- rhombohedral FeNi6(10-11) [R-3], d_slab = 8.2 Å: DFT-HSE06 (remark: doubtful: it includes the strain energy of another functional's geometry) surface energy σ 1.97 J/m^2
- orthorhombic SrPtSbAs [Amm2]: DFT-PBEsol average volume per atom 24.0 Å³/atom
- orthorhombic Sb2S3, Hg incorporated on the Sb sublattice (3-fold site), 1/16 substitution: TASK (remark: doubtful: the moment doesn't fit the electron count, so bands are partly filled on this k-mesh) calculated largest energy gap near the Fermi level 1.774 eV, calculated E_LUMO − E_HOMO 0.000 eV [experimental value: undoped Sb2S3 (orthorhombic stibnite, Pnma): band gap 1.7 eV (single crystal, optical absorption)]
- tetragonal Hf2RuSi2(1 0 0) [P4/mbm], d_slab = 9.4 Å: TM WF 4.17 eV